First-principles data

crystal & symmetry & system & functional & remark & result & observed \\
\hline
γ-Y2Si2O7 & P21/c & Cd substituting for Y, 1 in 8 & DD-r²SCANH & - & theoretical largest spacing between adjacent energy levels near the Fermi level 5.694 eV; theoretical energy gap between occupied and unoccupied states 1.862 eV; net spin magnetic moment per cell 1 μ_B; largest on-site spin moment 0.579 μ_B & - \\
TiSn3S6Se2 & C2 & I substituting for Se, 1 in 4 & AM05 & - & theoretical largest spacing between adjacent energy levels near the Fermi level 0.343 eV; theoretical energy gap between occupied and unoccupied states 0.000 eV & - \\
KHClI & Pm & sodium at the potassium position (Na_{K}), 1 of 8 replaced & HSE06 & - & theoretical largest spacing between adjacent energy levels near the Fermi level 4.837 eV; theoretical energy gap between occupied and unoccupied states 4.837 eV & - \\
ordered Si0.5Ge0.4Sn0.1 & C2 & antimony at the tin position (Sb_{Sn}), with 16.7% antimony & HSE06 & doubtful: the k-mesh, or the interpolation on it, may be too coarse & theoretical largest spacing between adjacent energy levels near the Fermi level 0.796 eV & - \\
ordered Rb0.5K2.5P & P3m1 & - & r²SCAN & - & theoretical largest spacing between adjacent energy levels near the Fermi level 0.538 eV; theoretical energy gap between occupied and unoccupied states 0.538 eV & - \\
In6P3As2Sb & P1 & tellurium at the arsenic position (Te_{As}), 1 of 6 replaced & HSE06 & - & theoretical largest spacing between adjacent energy levels near the Fermi level 0.551 eV; theoretical energy gap between occupied and unoccupied states 0.000 eV & - \\
InAg2AsTe4 & I-4 & - & TPSS & - & theoretical largest spacing between adjacent energy levels near the Fermi level 0.651 eV; theoretical energy gap between occupied and unoccupied states 0.651 eV & - \\
SnCs2Br4I2 & I4/mmm & neutral iodine on the bromine site (I_{Br}), cell size N_atoms = 36 & DD-r²SCANH & doubtful & theoretical largest spacing between adjacent energy levels near the Fermi level 2.633 eV & SnCs2Br4I2 (alloy, Fm-3m): optical gap = 1.63 eV (film, UV-vis-NIR absorption edge) \\
Al4N3P & Pm & - & HSE06@PBE & - & theoretical largest spacing between adjacent energy levels near the Fermi level 1.445 eV; theoretical energy gap between occupied and unoccupied states 1.445 eV & - \\
Cu2Li2TeO6 & C2/m & - & r²SCAN+D3(BJ)-ATM & - & theoretical largest spacing between adjacent energy levels near the Fermi level 1.569 eV; theoretical energy gap between occupied and unoccupied states 1.569 eV & - \\
La2NaC3O9F & P-6m2 & - & DD-RSH-CAM & - & theoretical largest spacing between adjacent energy levels near the Fermi level 8.832 eV; theoretical energy gap between occupied and unoccupied states 8.832 eV & - \\
Si2CN4 & Pc & lithium at the silicon position (Li_{Si}), 1 of 8 replaced & PBE0 & - & theoretical largest spacing between adjacent energy levels near the Fermi level 3.865 eV; theoretical energy gap between occupied and unoccupied states 1.997 eV; net spin magnetic moment per cell 3 μ_B; largest on-site spin moment 0.542 μ_B & - \\
Zn4CdMgO6 & P3 & - & DD-PBE0 & - & theoretical largest spacing between adjacent energy levels near the Fermi level 3.167 eV; theoretical energy gap between occupied and unoccupied states 3.167 eV & - \\
InGa2P3 & P2 & neutral Ga-on-P antisite (next to 2 Ga and 2 In), 24-atom cell & r²SCAN+D3(BJ) & - & theoretical largest spacing between adjacent energy levels near the Fermi level 0.479 eV; theoretical energy gap between occupied and unoccupied states 0.000 eV & - \\
Ga2InSc4N7 & I4mm & - & LAK & - & theoretical largest spacing between adjacent energy levels near the Fermi level 0.916 eV; theoretical energy gap between occupied and unoccupied states 0.916 eV & - \\
ZnAg2SiTe4 & I-42m & germanium at the silicon position (Ge_{Si}), 1 of 5 replaced & HSE06 & - & theoretical largest spacing between adjacent energy levels near the Fermi level 0.823 eV; theoretical energy gap between occupied and unoccupied states 0.823 eV & - \\
SnGeSi & I-4m2 & - & r²SCAN & - & theoretical largest spacing between adjacent energy levels near the Fermi level 0.444 eV; theoretical energy gap between occupied and unoccupied states 0.444 eV & - \\
Ga2Cu2S3Te & C2 & lead at the gallium position (Pb_{Ga}), 1 of 8 replaced & DD-PBE0 & doubtful: a hybrid seldom loses a moment, so this one has probably kept a false state from its start & theoretical largest spacing between adjacent energy levels near the Fermi level 1.115 eV; theoretical energy gap between occupied and unoccupied states 0.000 eV; net spin magnetic moment per cell 0.000 μ_B; largest on-site spin moment 0.026 μ_B & - \\
TiCr2O4 & Fddd & neutral chromium on the titanium site (Cr_{Ti}), cell size N_atoms = 28 & r²SCAN+rVV10 & doubtful: it relaxed to a cell whose proportions differ from the given one's by over 8% & theoretical largest spacing between adjacent energy levels near the Fermi level 0.445 eV; theoretical energy gap between occupied and unoccupied states 0.445 eV & - \\
Cs2GeSe4 & P-1 & neutral selenium monovacancy (V_{Se}) (site 1 of 3), cell size N_atoms = 28 & HSE06 & - & theoretical largest spacing between adjacent energy levels near the Fermi level 2.430 eV; theoretical energy gap between occupied and unoccupied states 2.430 eV & - \\
Ca4MgSe5 & R-3m & - & r²SCAN & - & theoretical largest spacing between adjacent energy levels near the Fermi level 2.553 eV; theoretical energy gap between occupied and unoccupied states 2.553 eV & - \\
CdGa5Al5O16 & Cm & neutral O vacancy (site 8 of 12), 27-atom cell & HSE06 & - & theoretical largest spacing between adjacent energy levels near the Fermi level 3.593 eV; theoretical energy gap between occupied and unoccupied states 3.593 eV & - \\
MgAg2SnSe4 & I-42m & Pb substituting for Ag, 1 in 10 & HSE06 & - & theoretical largest spacing between adjacent energy levels near the Fermi level 1.061 eV; theoretical energy gap between occupied and unoccupied states 0.000 eV & - \\
GaLiSi2O6 clinopyroxene & C2/c & germanium at the silicon position (Ge_{Si}), 1 of 8 replaced & r²SCAN & doubtful: the cell isn't fully relaxed & theoretical largest spacing between adjacent energy levels near the Fermi level 5.123 eV; theoretical energy gap between occupied and unoccupied states 5.123 eV & - \\